{"formula": "hcp zinc", "case": "pressurized to 10 GPa", "xc": "DFT (PBEsol)", "resistivity ρ at 300 K [μΩ-cm]": 5.2, "lab value": "Zn (hexagonal, P63/mmc) at ambient pressure: resistivity = 6 μΩ cm (298 K)"}
{"formula": "cubic zirconium carbide", "case": "-1.5% uniaxial deformation along [110]", "xc": "DFT (r2SCAN)", "volume [Å³ per atom]": 13.0, "lab value": "unstrained ZrC (Fm-3m): volume = 12.98 Å³/atom (298 K, diffraction)"}
{"formula": "Ca3SiN", "sg": "Pm-3m", "xc": "vdW-DF-C09", "volume [Å³ per atom]": 21.5}
{"formula": "LiMg7", "sg": "P-6m2", "xc": "DFT (PBEsol)", "density of states within about 0.4 eV of the Fermi energy [states/eV per atom]": 0.375, "ω_max(Γ) of the simulation cell [cm⁻¹]": 290.3}
{"formula": "beta-Sn", "sg": "I41/amd", "case": "at 4.5 GPa", "xc": "GFN1-xTB (tight binding)", "remark": "without LO-TO splitting", "highest phonon wavenumber at q = 0 (without LO–TO splitting) [cm⁻¹]": 223, "lab value": "Sn (β-Sn, I41/amd): highest zone-centre phonon = 126.6 cm⁻¹ (Γ5 mode, zero-pressure value of fit to pressure data, Raman spectroscopy)"}
{"formula": "Be5Co", "sg": "F-43m", "xc": "PET-OMAD-S (machine-learned potential)", "volume [Å³ per atom]": 7.9}
{"formula": "zinc telluride", "case": "+2% uniaxial deformation along [111]", "xc": "DFT (PBEsol)", "lattice parameter a [Å]": 6.090, "density [g/cm3]": 5.676, "mean nearest-neighbour distance [Å]": 2.633, "shortest bond length from Te to its first coordination sphere [Å]": 2.633, "longest Te bond length in the first coordination shell [Å]": 2.652, "lab value": "unstrained ZnTe (F-43m): a = 6.104 Å (300 K); unstrained ZnTe (sphalerite type, F-43m): density = 5.641 g/cm³ (298 K, X-ray diffraction)"}
{"formula": "osarsite (OsAsS)", "sg": "P21/c", "xc": "hybrid DFT (HSE06)", "calculated direct band gap [eV]": 2.214}
{"formula": "CaZn2P2", "sg": "P-3m1", "case": "-3% uniaxial deformation along [0001]", "xc": "DFT (PBEsol)", "hole effective mass (harmonic mean over directions) [mₑ]": 0.236, "strain energy per atom [meV/atom]": 6.409, "stress along the uniaxial loading direction (positive for tension) [GPa]": -3.591}
{"formula": "YRh3C", "sg": "Pm-3m", "xc": "DFT-LDA", "enthalpy of formation [eV per atom]": -0.52}
{"formula": "BP", "sg": "P-6m2", "xc": "rev-vdW-DF2", "K0 [GPa]": 70, "lab value": "BP (F-43m): bulk modulus = 169 GPa"}
{"formula": "Pb2MgS2Se", "sg": "P-3m1", "case": "keeping the Pb2CdS2Se lattice", "xc": "revPBE", "calculated band-gap energy [eV]": 0.58}
{"formula": "molybdenum phosphide", "sg": "P-6m2", "case": "pressurized to 2 GPa", "xc": "PET-OMAD-S (machine-learned potential)", "remark": "without LO-TO splitting", "highest phonon wavenumber at q = 0 (without LO–TO splitting) [cm⁻¹]": 406, "lab value": "MoP (P-6m2) at ambient pressure: highest zone-centre phonon = 409 cm⁻¹ (single crystal, Raman at room temperature)"}
{"formula": "LaRh3B", "sg": "Pm-3m", "xc": "DFT (r2SCAN)", "calculated band-gap energy [eV]": 0.00, "lab value": "band gap = 0 eV (a metal, no gap)"}
{"formula": "gallium phosphide", "case": "-1% (111) biaxial strain", "xc": "DFT (PBEsol)", "total (electronic + ionic) dielectric constant": 12.5, "lab value": "unstrained GaP (cubic, F-43m): static permittivity = 11.11"}
{"formula": "InGa2AlP4", "sg": "I-42m", "xc": "DFT (PBEsol)", "volume [Å³ per atom]": 21.4}
{"formula": "Zr2NbB6", "sg": "R-3m", "xc": "PET-OMAD-S (machine-learned potential)", "transverse sound velocity vt of the polycrystalline aggregate [km/s]": 5.553, "θD^el [K]": 851.9}
{"formula": "VZn3", "sg": "Pm-3m", "case": "pressurized to 4 GPa", "xc": "DFT-LDA", "remark": "without LO-TO splitting", "highest phonon wavenumber at q = 0 (without LO–TO splitting) [cm⁻¹]": 302}
{"formula": "Sr2CaNBi", "sg": "P4/mmm", "xc": "PBE0", "remark": "doubtful: it includes the strain energy of another functional's geometry", "enthalpy of mixing ΔH_mix from the Pm-3m end members Ca3NBi and Sr3NBi [meV/atom]": 14.24}
{"formula": "cubic sodium sulfide", "case": "pressurized to 8 GPa", "xc": "B3LYP", "calculated band-gap energy [eV]": 4.73}
{"formula": "K2NaScF6", "sg": "Fm-3m", "case": "keeping the K2NaAlF6 lattice", "xc": "DFT (PBEsol)", "Poisson's ratio (Hill)": 0.308, "longitudinal wave speed cL in a polycrystal [km/s]": 6.385, "transverse sound velocity vt of the polycrystalline aggregate [km/s]": 3.361, "θD^el [K]": 471.3}
{"formula": "SrPb3Se4", "sg": "Pm-3m", "xc": "DFT (PBE)", "volume [Å³ per atom]": 30.3}
{"formula": "InGaAlP3", "sg": "P3m1", "case": "+2.4% uniaxial deformation along [0001]", "xc": "DFT (PBEsol)", "calculated direct band gap [eV]": 0.999}
{"formula": "c-boron arsenide", "case": "pressurized to 3 GPa", "xc": "DFT (PBEsol)", "hole effective mass (harmonic mean over directions) [mₑ]": 0.231}